argyrodite-type Ag$_7$AsS$_6$, geometry: r2SCAN / r2SCAN0 / computed VBM–CBM gap: 2.35 eV
rhombohedral B$_4$C (No. 166) / rVV10 / C$_{33}$: 525 GPa / C$_{44}$: 150 GPa / C$_{66}$: 198 GPa
Cr$_7$C$_3$ (No. 62) / PET-OMATPES (a learned potential that was trained on r2SCAN), at its own relaxed structure and not DFT's / V/N: 9.2 Å^3/atom; vs expt.: volume = 9.63 Å³/atom (diffraction)
Ba3Gd2P4S16 (Pbcn) / PBEsol / V/N: 24.3 Å^3/atom; vs expt.: volume = 24.87 Å³/atom (293 K, diffraction)
siderite (FeCO3) (R-3c) / r2SCAN / incompressibility: 124 GPa; vs expt.: bulk modulus = 123.7 GPa (siderite, adiabatic)
Nb$_2$AlC MAX phase / optB88-vdW (remark: the same as without the splitting, since it is a metal in optB88-vdW) / top Γ-point phonon frequency ν$_{max}$ with the long-range dipole-dipole (LO-TO) correction: 624 cm^-1
thortveitite-type Mn$_2$P$_2$O$_7$ / RPBE (remark: of the electrons alone, at long wavelengths) / real part of the refractive index: 1.83 / n$_{max}$ − n$_{min}$: 0.0494; vs expt.: refractive index = 1.695 (at 589 nm)
D022 TaAl3 (I4/mmm) / HSE06 / enthalpy of formation: -0.40 eV atom⁻¹; vs expt.: formation enthalpy = -26.1 kcal/mol (298 K)